Calculations on monoclinic Sr₂ZrTiO₆ in C2/m, no. 12 with DFT-HSE06 yield a volume of 12.8 Å³/atom.
With DFT (LDA), we obtain for CaNi3Al2 in P6/mmm (at 2 GPa) a volume of 14.0 Å³/atom.
With AM05, we obtain for rhombohedral ordered GeS₀.₅Se₀.₅ in R-3m, no. 166 a volume of 20.9 Å³/atom.
Calculations on trigonal In₄PAsSb₂ in P3m1, no. 156 with DFT-r2SCAN yield a volume of 31.1 Å³/atom.
With DFT-PBEsol, we obtain for tetragonal MoIr₂Cu in I4/mmm, no. 139 a volume of 13.7 Å³/atom.
Calculations on α-BeO with r2SCAN-L yield a volume of 6.9 Å³/atom. As measured, it has a volume of 6.90 Å³/atom (diffraction).
Calculations on rhombohedral HfZrMo₃Cr in R3m, no. 160 with DFT-r2SCAN yield a volume of 17.3 Å³/atom.
Calculations on monoclinic PtS₂O₈ in C2/m, no. 12 with rVV10 yield a volume of 13.3 Å³/atom.